PBEsol gives Hf6Mn3NiIr2 in Immm, No. 71 a magnetization M of 0.0 μB/atom. HSE06 gives Ba3Al2MoO9 in P-3m1 (at 4 GPa) a calculated band gap of 3.2 eV. MS-PBEl gives B3AlN2As2 in Cm a calculated band gap of 0.0 eV. r2SCAN predicts that V2Nb5 in R-3m, No. 166 (remark: without LO-TO splitting) has a top zone-centre optical mode of 222 cm^-1. BEEF-vdW gives Mn2AlB2 MAB phase ((001) in-plane biaxial strain of +3%, no out-of-plane cell relaxation) a magnetization M of 0.2 μB/atom. DD-RSH-CAM gives B3 ZnO (under uniaxial strain of -2.4% in the [110] direction, other dimensions fixed) a calculated band gap of 3.8 eV. In experiments on unstrained ZnO (zinc blende, F-43m), the band gap is 3.27 eV. HSE03 predicts that Sc2S in P4/nmm, No. 129 has a calculated band gap of 0.0 eV. HISS+SOC gives SrMgC2O6 in R-3 (+2% biaxial strain in the (0001) plane, other dimensions held) a calculated band gap of 8.1 eV. r²SCAN+D4 predicts that SrCaNCl in P-6m2, No. 187 has a harmonic mean of the directional hole effective masses of 3.057 m_e and an E − E(P63mc) of 0.27 meV per atom. PBEsol predicts that Zr4V3CrGe4 in C2/m, No. 12 (at 15 gigapascals) has an atomic volume of 15 Å3/atom. LDA gives CaMg2Pt2 in I4/mmm, No. 139 a calculated band gap of 0.0 eV. PBEsol predicts that CrC in Fm-3m (-0.8% biaxial strain in the (110) plane) has an average DOS within approximately ±0.2 eV of the Fermi level of 1.076 states/eV per atom, a mean Fermi speed of 2.807 10⁵ m/s, a spin polarisation near the Fermi level of 36.63 %, a max. atomic spin moment m_s of 0.655 μB, an E(ε) − E(0) of 1.728 meV per atom and a direction-averaged in-plane stress σ_ip (positive for tension) of -4.204 GPa. HSE06 predicts that KGaS2 in I4/mcm, No. 140 has a calculated band gap of 4.1 eV. PET-MAD-S 1.6 (machine-learned potential) gives MgSiO3 in C2/m, No. 12 an atomic volume of 10 Å3/atom. As measured, MgSiO3 (Pbca) has a volume of 10.43 Å³/atom (diffraction). r2SCAN gives HgMoO4 in C2/c (+2.4% biaxial strain in the (100) plane) an E(ε) − E(0) of 4.019 meV per atom and a direction-averaged in-plane stress σ_ip (positive for tension) of 1.861 GPa. HSE06 predicts that Na4ZnAs2 in R-3m, No. 166 has a cell parameter a of 5.108 Å, a lattice parameter c of 25.30 Å, a mass per unit volume of 2.676 g cm⁻³, an average nearest-neighbor distance of 2.698 Å and a ⟨d_NN⟩ for As of 2.301 Å. GAM gives HfZrC in P3m1, No. 156 an atomic volume of 17 Å3/atom. r2SCAN predicts that Sr2Au2ZnSi5 in Amm2, No. 38 (remark: doubtful) has a formation energy referenced to the I4mm phases of SrAuZn3 and SrAuSi3 of 26.40 meV per atom. HSEsol predicts that CaYCu2Ge2 in P-3m1, No. 164 has a bulk modulus K of 74 GPa. SevenNet-l3i5 (machine-learned potential) predicts that NbTa3Ru2 in Amm2, No. 38 has a bulk modulus K of 215 GPa. PBEsol gives Sr2SnGaSi in Pm, No. 6 an elastic Debye temperature θ_D of 261.3 K. LDA gives Ti3W in Cmcm, No. 63 a calculated band gap of 0.0 eV. r2SCAN gives Cd7Se5Te2 in R-3m, No. 166 a formation energy of -0.6 eV per atom. PBEsol predicts that YAlSi in Cmcm, No. 63 has an average DOS within approximately ±0.2 eV of the Fermi level of 0.325 states/eV per atom, an unscreened plasma energy averaged over polarisation directions of 3.519 eV and a ⟨ρλ⟩ (orientational average) of 23.76 10⁻¹⁶ Ω m². HSE06 predicts that Pb3Zn2Se5 in R3m (+1% biaxial strain in the (0001) plane) has a calculated smallest direct gap of 1.277 eV. HSE06+D3(BJ) gives tungstenite (WS2) in P63/mmc, No. 194 ((0001) plane strained biaxially by +1.5%) a calculated band gap of 1.3 eV. In experiments on unstrained WS2 (2H, P63/mmc), the band gap is 1.4 eV (bulk, indirect). r2SCAN predicts that Cs2Te5 in C2/m, No. 12 has a polycrystalline shear wave velocity of 1.224 km s⁻¹ and an elastic Debye temperature θ_D of 115.2 K. MACE-MPA-0 (machine-learned potential) gives LiLuPdSn in F-43m an atomic volume of 18 Å3/atom. vdW-DF2 gives Ba2LaTaO6 in R-3, No. 148 ((0001) in-plane biaxial strain of -3%, no out-of-plane cell relaxation) an E(ε) − E(0) of 30.69 meV per atom and a direction-averaged in-plane stress σ_ip (positive for tension) of -9.933 GPa. HSE06 gives HfAu2 in I4/mmm, No. 139 a lowest zone-centre optic mode frequency (negative when imaginary) of 94.86 cm^-1. HSE06+D3(BJ) gives BiSc3Se6 in Pm, No. 6 an electron band mass of 0.69 m_e. SevenNet-0 (machine-learned potential) predicts that CuHg2GaSe4 in I-4, No. 82 has an atomic volume of 26 Å3/atom.